Simulation summary

tetragonal BAlP2 in P-4m2
functional: MACE-MPA-0+D3(BJ) (machine-learned potential)
Voigt–Reuss–Hill shear modulus: 42.15 GPa
Young's modulus E in the Hill approximation: 108.2 GPa
C11: 128.6 GPa
C12: 31.21 GPa
C13: 72.11 GPa
C33: 181.3 GPa

orthorhombic SnAuAg2 in Pmm2
functional: SevenNet-0 (machine-learned potential)
E_f: -0.06 eV/atom

As2S2Te in I41md
functional: r²SCAN+D3(BJ)
calculated lowest direct bandgap: 0.947 eV

rhombohedral Mn3RuTe8 in R-3
functional: PET-OMat-S (machine-learned potential)
C44: 73.66 GPa

cubic hafnium dodecaboride in Fm-3m
functional: rSCAN
mean density of states in a window of roughly ±0.4 eV centred on EF: 0.092 states/eV per atom

SiO2 in P6222, +1% biaxial strain in the (10-10) plane
functional: GGA-PBEsol
atomic volume: 14.0 Å³ per atom
observed: unstrained SiO2 (P6222): volume 13.23 Å³/atom (diffraction)

chalcopyrite magnesium silicon nitride in I-42d
functional: GGA-PBE
remark: without LO-TO splitting
highest optical phonon frequency at Γ: 850 cm^-1
observed: MgSiN2 (wurtzite-derived orthorhombic, Pna21): highest zone-centre phonon 1026 cm⁻¹ (powder, Raman)

cubic SrTiO3 in Pm-3m, at 6 GPa
functional: GGA-PBEsol
remark: without LO-TO splitting
highest optical phonon frequency at Γ: 569 cm^-1
observed: SrTiO3 (cubic perovskite, Pm-3m) at ambient pressure: highest zone-centre phonon 546 cm⁻¹ (earlier experimental reports)

trigonal ZnCd5Te6 in P3m1, biaxial ε∥ = +2.25%, (11-20) plane
functional: WC
calculated VBM–CBM gap: 0.49 eV

monoclinic NiPtRu2Si4 in Pm
functional: GGA-PBEsol
remark: doubtful: it includes the strain energy of another functional's geometry
E_f: -0.69 eV/atom

rhombohedral BiBa2SbO6 in R-3
functional: MACE-MPA-0 (machine-learned potential)
remark: doubtful: the cell is unstable against strain in DFT
Voigt–Reuss–Hill shear modulus: 43.90 GPa
Young's modulus E in the Hill approximation: 117.5 GPa
C11: 184.9 GPa
C12: 109.9 GPa
C13: 82.08 GPa
C33: 173.4 GPa

orthorhombic ZnMgO2 in Cmmm
functional: DFT-LDA
a-axis length: 7.657 Å
b-axis lattice constant: 7.707 Å
c-axis lattice parameter: 3.246 Å
density: 4.219 g/cm3
avg. NN distance rNN: 1.927 Å

wurtzite boron nitride, biaxial ε∥ = -0.75%, (0001) plane
functional: GGA-PBE
atomic volume: 5.9 Å³ per atom
observed: unstrained BN (F-43m): volume 5.91 Å³/atom (diffraction)

hexagonal RuLiP in P-62m
functional: r²SCAN
remark: doubtful: it includes the strain energy of another functional's geometry
E_f: -0.67 eV/atom

orthorhombic NaKGeAs2 in Ima2, biaxial ε∥ = -1%, (001) plane
functional: HSE06@PBE
calculated VBM–CBM gap: 1.32 eV

monoclinic ZrHfGe2O8 in P2, using the HfZrTi2O8 cell parameters
functional: DFT-LDA
electron effective mass: 0.59 m_0